DFT results

| Crystal | Symmetry | System | Method | Remark | Result | observed |
|---|---|---|---|---|---|---|
| GeHfO4(010) | P21/m | 3.9 Å thick film | PBEsol | - | mean NN distance 1.811 Å; slab thickness between the outermost nuclei 2.404 Å; closest atom–atom distance 1.730 Å | - |
| ordered Sn0.5Si0.5S2 | I-4 | - | PBE | - | crystallographic density Dx 2.852 g/cc; mean NN distance 2.197 Å; mean bond length at the Sn site for 4-fold coordination 2.446 Å; mean bond length at the Si site for 4-fold coordination 2.147 Å | - |
| TiTaC2 | R-3m | S substituting for C, 7.14% S | PBE | - | DOS within ~0.4 eV of EF 0.309 states/eV per atom | - |
| Ti3Ag(111) | Pm-3m | 11.7 Å thick film | LDA | - | work function Φ 4.0 eV | - |
| SnGeSb2Te5 | Cm | neutral vacant antimony site (site 1 of 2), 36-atom host supercell, chemical potentials taken from the elemental phases | LDA | doubtful: it includes the strain energy of another functional's geometry | defect formation enthalpy ΔHf 1.3 eV | - |
| Mg7Al | P-6m2 | neutral vacant aluminum site, supercell size: 48 atoms | LAK | - | DOS within ~0.4 eV of EF 0.351 states/eV per atom | - |
| chalcopyrite ZnGeP2 | I-42d | - | PBE+D3 | - | calculated electronic band gap 1.2 eV | band gap 2.2 eV |
| zinc-blende Sn0.5Ge0.5(110) | - | H-terminated 6.6 Å slab | r²SCAN+rVV10 | - | ionization energy 4.8 eV | - |
| δ-GaSe | P63mc | nanosheet, 3 layers thick | r²SCAN+D3(BJ) | - | ionization energy 5.6 eV | GaSe (phase not stated): ionisation energy 5.4 eV |
| MgO | - | (001) film, about 8 Å thick, with Zn for the outermost Mg | PBE | - | conduction band minimum below the vacuum level 3.5 eV | - |
| TiGaCl6 | R3 | nanosheet, 2 layers thick | LDA | - | magnetization M 0.1 Bohr magnetons per atom | - |
| Fe2NiC | Cc | - | PBE | doubtful: it includes the strain energy of another functional's geometry | heat of formation 0.1 eV atom⁻¹ | - |
| HfTa2C3 | P-3m1 | - | PW91 | - | DOS within ~0.4 eV of EF 0.287 states/eV per atom | - |
| β-TaNO | P21/c | (010) surface, 10.1 Å film | PW91 | - | calculated Eg (direct) 0.666 eV | bulk TaNO (P21/c): smallest direct gap 2.67 eV (powder, optical) |
| CoCuAl(110) | F-43m | 7.8 Å thick film | PBE | - | DOS within ~0.2 eV of EF 0.843 states/eV per atom; spin polarization near EF -33.81 %; largest atomic spin magnetic moment 1.334 μ_B | - |
| PbGeF4 | P21 | - | PBE0 | - | calculated electronic band gap 5.7 eV | - |
| TlInSe2(101) | I4/mcm | 7.6 Å thick film | r²SCAN+rVV10 | doubtful: it includes the strain energy of another functional's geometry | surface energy 0.6 J m⁻² | - |
| S | P3121 | - | PBE+D3(BJ) | - | atomic volume 23 A^3/atom | S (Fddd): volume 26.15 Å³/atom (293 K, diffraction) |
| Na2S | - | film, in (111) orientation,, ≈11-Å-thick layer | BLYP | - | ionization energy 3.5 eV | - |
| Ba2Sr3Ta2Nb2O15 | P3m1 | - | PBEsol | - | atomic volume 14 A^3/atom | - |
| vacancy-ordered double perovskite Cs2HfCl6 | - | - | PBEsol | - | atomic volume 30 A^3/atom | - |
| Hf2TiIrSi4 | Pm | - | LDA (VWN) | - | DOS within ~0.4 eV of EF 0.479 states/eV per atom | - |
| BC8 C(001) | - | H-terminated 8.9 Å slab | r²SCAN | - | conduction band minimum below the vacuum level 0.5 eV | - |
| 1T-SnSe2 | - | - | PBE+D3(BJ) | - | heat of formation -0.4 eV atom⁻¹ | formation enthalpy -125 kJ/mol (298 K) |
| Hg | - | (001) film, about 8 Å thick, with Zn for the outermost Hg | r²SCAN | doubtful | DOS within ~0.2 eV of EF 0.271 states/eV per atom | - |
| C54 TiSi2 | Fddd | - | PBEsol | - | DOS within ~0.2 eV of EF 0.365 states/eV per atom | - |
| TiHfCN | P4/mmm | - | PBE | - | cell length a 3.184 Å; unit cell dimension c 4.413 Å; crystallographic density Dx 9.367 g/cc; mean NN distance 2.206 Å; closest atom–atom distance 2.206 Å | - |
| ordered PbTe0.5S0.5 | P4/mmm | substitutional iodine impurity at the tellurium site, site fraction 1/8 | PBEsol | - | cell length a 4.396 Å; unit cell dimension c 6.223 Å; ⟨d⟩ from the doped site to its 6 NNs 3.192 Å; atomic volume change ΔΩ/Ω0 0.529 % | - |
| ordered Sn0.4Ge0.6 | C2/m | - | MACE-MPA-0 (machine-learned potential) | - | heat of formation 0.1 eV atom⁻¹ | - |
| Sn3SiGe2O12 | P2 | - | MACE-MPA-0 (machine-learned potential) | - | modulus of rigidity (Hill average) 16.10 GPa; E_VRH 39.03 GPa; highest Gamma-point phonon wavenumber of the calculated cell 891.5 cm⁻¹; E_mix (ref. SnSiO4 and SnGeO4, both P2) 4.223 meV/atom; polycrystalline Poisson's ratio ν (Hill average) 0.212; longitudinal sound velocity vl (polycrystalline) 3.296 km/s | - |
| CaHfS3 | R32 | - | PET-MAD-S 1.6+D3(BJ) (machine-learned potential) | - | modulus of rigidity (Hill average) 32.16 GPa; E_VRH 84.61 GPa; elastic stiffness coefficient c11 112.3 GPa; elastic stiffness coefficient c12 59.45 GPa; elastic stiffness coefficient c13 56.53 GPa; elastic stiffness coefficient c33 118.9 GPa | - |
| Cd3HgZnTe5 | R3m | (11-20) surface, 9.2 Å film | PBE | - | ionization energy 5.2 eV | - |